DFT results

Within LDA, InBN2 in Pmm2 (remark: doubtful: it includes the strain energy of another functional's geometry) is found to have a ΔEf of -0.18 eV atom⁻¹.
Within HSE06@PBE, Na2ZnPbO4 in C222_1 is found to have a computed Eg^dir of 2.328 eV.
Within rev-vdW-DF2, Pb3Si3C4Ge2 in P3m1 (-3% uniaxial strain along [1-100], other dimensions held) is found to have a density of states within about 0.4 eV of the Fermi energy of 0.192 states/eV per atom, an energy difference ΔE with respect to the unstrained lattice of 8.343 meV/atom and a uniaxial stress (+ tensile, − compressive) of -5.153 GPa.
LiCuH2 in I-42d was studied in MACE-MPA-0 (machine-learned potential) (remark: without LO-TO splitting), where its highest-frequency Γ mode without LO–TO splitting equals 1372 1/cm.
Within CHGNet 0.3.0 (machine-learned potential), MgCdZnO3 in P3m1 (ε_[1-100] = -1.5%, uniaxial) is found to have a cell volume per atom of 11.1 Å^3/atom.
D019 Fe3Sn in P6_3/mmc ((0001) biaxial strain, ε = +0.5%) was studied in PBE, where its lattice parameter a equals 5.491 Å, its cell parameter along the c axis equals 4.295 Å, its mass density equals 8.476 g cm⁻³, its average nearest-neighbor distance equals 2.542 Å, its shortest Sn–neighbor distance in the first coordination shell equals 2.750 Å and its maximum first-shell bond length around tin equals 2.766 Å. Experimentally, unstrained Fe3Sn (D0_19, P63/mmc) has a = 5.44, c = 4.36 Å (oxygen-stabilised phase).
Within PBE, Lu2CrAl3 in P6_3/mmc is found to have a total magnetic moment per atom of 0.46 μ_B/atom.
NbAs in I4_1md ((001) biaxial strain, ε = -2.4%) was studied in PBEsol, where its lattice parameter a equals 3.358 Å, its cell parameter along the c axis equals 11.91 Å, its mass density equals 8.296 g cm⁻³, its average nearest-neighbor distance equals 2.579 Å, its shortest Nb–neighbor distance in the first coordination shell equals 2.579 Å and its maximum first-shell bond length around niobium equals 2.591 Å. Measurements on unstrained NbAs (I41md) find a = 3.449, c = 11.665 Å. Measurements on unstrained NbAs (tetragonal, I41md) find a density of 7.93 g/cm³.